ZnSnTeO$_6$ in P321, p-type transport
functional: r2SCAN with spin–orbit coupling
remark: The holes are so heavy that they may hop rather than move in bands, which the calculation assumes
Seebeck coefficient at 600 K (doping 1e+18 per cm³): 833 μV/K
Seebeck coefficient at 600 K (doping 1e+19 per cm³): 635 μV/K
Seebeck coefficient at 600 K (doping 1e+20 per cm³): 437 μV/K
Seebeck coefficient at 600 K (doping 1e+21 per cm³): 240 μV/K

antifluorite Li$_2$S
functional: r²SCAN
highest mode slope: 11.3 cm-1/GPa
highest mode Gruneisen parameter: 1.24
least Gruneisen parameter of modes from 50 cm-1: 1.24
bulk modulus: 42 GPa
expt.: bulk modulus = 41 GPa